Computed values

MgZn2O3 [Amm2], Cu substituting for Zn (site 3 of 4), 1 in 8 by HSE06 (remark: doubtful: the k-points may have missed a band edge, or a crossing of bands) -> calculated largest gap near EF 2.999 eV, calculated gap between the highest occupied and lowest unoccupied levels 2.999 eV; vs experimental value: MgZn2O3 (alloy, P63mc): band gap = 3.99 eV (film, optical transmission)
rock-salt strontium oxide, hydrogen substituting for oxygen (H_O), 1 out of 16 by HSE06 -> calculated largest gap near EF 4.657 eV, calculated gap between the highest occupied and lowest unoccupied levels 0.000 eV; vs experimental value: undoped SrO (Fm-3m): band gap = 5.77 eV
BeZnGe2As4 [I-4, no. 82], indium substituting for germanium (In_Ge) (site 1 of 2), 10% In substitution by HSE06 -> calculated largest gap near EF 1.299 eV, calculated gap between the highest occupied and lowest unoccupied levels 0.000 eV
BeTl2GeTe4 [I-42m, no. 121], aluminum substituting for beryllium (Al_Be), 1 out of 4 by HSE06 -> calculated largest gap near EF 0.910 eV, calculated gap between the highest occupied and lowest unoccupied levels 0.000 eV
SiGe5N8 [Pm], neutral Si-on-Ge antisite (site 5 of 5), 28-atom cell by HSEsol -> calculated largest gap near EF 4.066 eV, calculated gap between the highest occupied and lowest unoccupied levels 4.066 eV
Ga5AlP6 [P-4m2, no. 115], neutral aluminum antisite on the gallium site (Al_Ga) (site 2 of 3), 48-site supercell by HSE06 -> calculated largest gap near EF 2.269 eV, calculated gap between the highest occupied and lowest unoccupied levels 2.269 eV
Ga6NP5 [C222] by MS0 -> calculated largest gap near EF 1.236 eV, calculated gap between the highest occupied and lowest unoccupied levels 1.236 eV
Zr2N2O [I4/mmm, no. 139], neutral native nitrogen interstitial (N_i), 25-site supercell by HISS -> calculated largest gap near EF 2.892 eV, calculated gap between the highest occupied and lowest unoccupied levels 2.892 eV, total magnetic moment per cell 1 μB, max. atomic spin moment ms 0.388 μB
Cd7ZnSe8 [Cm], Br substituting for Se (site 1 of 8), 1 in 16 by HSE06 -> calculated largest gap near EF 1.373 eV, calculated gap between the highest occupied and lowest unoccupied levels 0.000 eV
NaMgSb [P4/nmm, no. 129] by evGW0@r2SCAN -> calculated largest gap near EF 1.763 eV, calculated gap between the highest occupied and lowest unoccupied levels 1.763 eV
zircon-type gadolinium vanadate, silicon substituting for oxygen (Si_O), 4.17% Si substitution by HSE06 (remark: doubtful) -> calculated largest gap near EF 1.401 eV
Rb6Zn3PTe5 [P-1], close pair by LDA -> calculated largest gap near EF 0.798 eV, calculated gap between the highest occupied and lowest unoccupied levels 0.798 eV
RbScIn2Cl6 [R3, no. 146] by GGA-PBEsol -> calculated largest gap near EF 2.795 eV, calculated gap between the highest occupied and lowest unoccupied levels 2.795 eV
SnZnO2 [Pm, no. 6], neutral oxygen vacancy (V_O) (next to 3 Sn and 1 Zn), 32-site supercell by DSH -> calculated largest gap near EF 1.147 eV, calculated gap between the highest occupied and lowest unoccupied levels 1.147 eV
lutetium titanate (Lu2Ti2O7) [C2/m, no. 12], neutral oxygen vacancy (V_O) (3-fold site), 33-site supercell by HSE06 -> calculated largest gap near EF 3.419 eV, calculated gap between the highest occupied and lowest unoccupied levels 2.036 eV
Ni3V2O8 [Cmce], Au substituting for Ni (site 2 of 2), 1 in 6 by AK13 -> calculated largest gap near EF 0.477 eV, calculated gap between the highest occupied and lowest unoccupied levels 0.477 eV; vs experimental value: undoped Ni3V2O8 (Kagome staircase, commensurate antiferromagnetic state, Cmce): band gap = 2.35 eV (single crystal, 1.6 K, optical absorption)